1. CaYBiSe4 (P2/m): AFQMC on the volume (with the RPA's size correction) bulk modulus by AFQMC 45.7 GPa, volume by AFQMC 28.14 Å³ per atom, correction by AFQMC to the volume -0.7 %
2. diindium trisulfide (Imm2): AFQMC on the volume (with the RPA's size correction and r²SCAN+rVV10's curve) bulk modulus by AFQMC 28.9 GPa, volume by AFQMC 25.61 Å³ per atom; vs experiment: In2S3 (I41/amd): bulk modulus 63 GPa (powder, high-pressure X-ray diffraction); In2S3 (R-3c): volume 21.83 Å³/atom (diffraction)
3. Al2TeS2 (I41md): AFQMC on the volume (with the RPA's size correction) bulk modulus by AFQMC 31.7 GPa, volume by AFQMC 25.19 Å³ per atom, correction by AFQMC to the volume -2.3 %
4. Tl3OCl (P63/mmc): AFQMC on the volume (with the RPA's size correction) bulk modulus by AFQMC 26 GPa, volume by AFQMC 26.05 Å³ per atom, correction by AFQMC to the volume 2.4 %